{"compound": "Na2InPS4", "space_group": "I-42m", "method": "LDA", "calculated lowest direct bandgap [eV]": 2.365}
{"compound": "lanthanum gold fluoride (LaAu5F8)", "space_group": "I-4m2", "method": "r2SCAN+rVV10+SOC", "calculated lowest direct bandgap [eV]": 1.088}
{"compound": "Ba4Ge3O10", "space_group": "I4/mmm", "method": "GW (G0W0@PBEsol)", "calculated lowest direct bandgap [eV]": 2.059}
{"compound": "B4PAs2Sb", "space_group": "Pmm2", "system": "-0.5% biaxial strain in the (100) plane", "method": "ωB97X", "calculated lowest direct bandgap [eV]": 5.901}
{"compound": "InGaBP3", "space_group": "P3m1", "system": "-1% biaxial strain in the (0001) plane", "method": "HSE06", "calculated lowest direct bandgap [eV]": 0.967, "E_strained − E_unstrained [meV per atom]": 2.248, "mean in-plane normal stress in the tension-positive convention [GPa]": -1.879}
{"compound": "calcium bismuth bromide (Ca2BiBr)", "space_group": "R-3m", "system": "+2% uniaxial strain along [0001], other dimensions held", "method": "PBEsol", "calculated lowest direct bandgap [eV]": 0.496}
{"compound": "RbNaTeCl6", "space_group": "P312", "system": "on the lattice of RbNaTeBr6", "method": "HSE06", "calculated lowest direct bandgap [eV]": 3.955}
{"compound": "aluminum orthoniobate", "space_group": "Cmmm", "method": "QSGW", "calculated lowest direct bandgap [eV]": 4.159}
{"compound": "zirconium ruthenium telluride (ZrRuTe)", "space_group": "F-43m", "system": "+2.4% uniaxial strain along [111], other dimensions held", "method": "WC", "calculated lowest direct bandgap [eV]": 0.908}
{"compound": "BeO", "space_group": "P42/mnm", "system": "+3% biaxial strain in the (110) plane", "method": "r2SCAN0", "calculated lowest direct bandgap [eV]": 9.822, "experimental value": "unstrained BeO (wurtzite, P63mc): band gap 10.6 eV"}
{"compound": "Ca3Al2Te6", "space_group": "R3", "system": "-1% biaxial strain in the (0001) plane", "method": "DD-RSH-CAM", "calculated lowest direct bandgap [eV]": 1.920}
{"compound": "cesium gold iodide (Cs3AuI2)", "space_group": "I4/mmm", "method": "PBEsol", "calculated lowest direct bandgap [eV]": 2.845}
{"compound": "magnesium cadmium selenide (Mg2Cd3Se5)", "space_group": "R-3m", "system": "+5.4% shear strain between [1-100] and [11-20]", "method": "M11-L", "calculated lowest direct bandgap [eV]": 1.864}
{"compound": "open-framework Si (Si24)", "space_group": "Cmcm", "system": "-0.8% uniaxial strain along [010]", "method": "DD-r2SCANH", "calculated lowest direct bandgap [eV]": 1.133, "experimental value": "unstrained Si (Cmcm): smallest direct gap 1.51 eV (single crystal, optical absorption)"}
{"compound": "In4AlSb3P2", "space_group": "Cm", "system": "-0.5% biaxial strain in the (001) plane", "method": "HSE06", "calculated lowest direct bandgap [eV]": 0.743}
{"compound": "cesium silver oxide (CsAgO2)", "space_group": "C2/c", "method": "AK13", "calculated lowest direct bandgap [eV]": 1.794}
{"compound": "Ga4Se3S", "space_group": "P6_3mc", "system": "+2.4% biaxial strain in the (0001) plane", "method": "DD-r2SCANH", "calculated lowest direct bandgap [eV]": 1.741}
{"compound": "hafnium ruthenium germanide (HfRu2Ge)", "space_group": "Fm-3m", "method": "r2SCAN", "remark": "doubtful: the gap is so narrow that the bands may be crossed or inverted", "calculated lowest direct bandgap [eV]": 0.124}
{"compound": "potassium magnesium copper selenide (KMgCuSe2)", "space_group": "P2/c", "system": "at 6 GPa", "method": "r2SCAN", "calculated lowest direct bandgap [eV]": 2.050}
{"compound": "Al2BP3", "space_group": "Imm2", "system": "+1.5% biaxial strain in the (001) plane", "method": "DD-r2SCANH", "calculated lowest direct bandgap [eV]": 2.005}
{"compound": "magnesium scandium tin nitride (MgSc2SnN4)", "space_group": "I-42m", "method": "r2SCAN+D3(BJ)", "calculated lowest direct bandgap [eV]": 3.025}
{"compound": "MgZn3Se2Te2", "space_group": "P3m1", "system": "on the lattice of CdZn3Se2Te2", "method": "evGW0@r2SCAN", "calculated lowest direct bandgap [eV]": 1.803}
{"compound": "Rb6H4IBr", "space_group": "C2/m", "system": "on the lattice of Cs6H4IBr", "method": "DD-r2SCANH", "calculated lowest direct bandgap [eV]": 5.836}
{"compound": "calcium gallium niobium oxide (Ca2GaNbO6)", "space_group": "I4/m", "method": "HSE06", "calculated lowest direct bandgap [eV]": 5.346}
{"compound": "Cs6OTe2", "space_group": "P-3m1", "method": "vdW-DF3-opt2", "calculated lowest direct bandgap [eV]": 1.752}
{"compound": "HgZn4Te5", "space_group": "I-4m2", "system": "at 6 GPa", "method": "HSE06", "calculated lowest direct bandgap [eV]": 1.991}
{"compound": "Si2GeSn", "space_group": "Cm", "method": "r2SCAN", "remark": "doubtful: the gap is so narrow that the bands may be crossed or inverted", "calculated lowest direct bandgap [eV]": 0.276}
{"compound": "PbSbO2I", "space_group": "I4mm", "method": "revTPSS", "calculated lowest direct bandgap [eV]": 1.877, "experimental value": "PbSbO2I (alloy, I4/mmm): band gap 2.48 eV (UV/Vis diffuse reflectance)"}
{"compound": "CdHg3STe3", "space_group": "Amm2", "method": "HISS", "calculated lowest direct bandgap [eV]": 0.490, "orientationally averaged effective hole mass (harmonic average) [mₑ]": 0.116}
{"compound": "BeZnGe2Sb3P", "space_group": "P1", "method": "SG4", "remark": "doubtful: the gap is so narrow that the bands may be crossed or inverted", "calculated lowest direct bandgap [eV]": 0.421}
{"compound": "ZnSc2O4 spinel", "method": "BLYP", "calculated lowest direct bandgap [eV]": 3.003}
{"compound": "tin silicide (SnSi5)", "space_group": "I-4m2", "system": "+3% uniaxial strain along [001], other dimensions held", "method": "revPBE0", "calculated lowest direct bandgap [eV]": 1.746}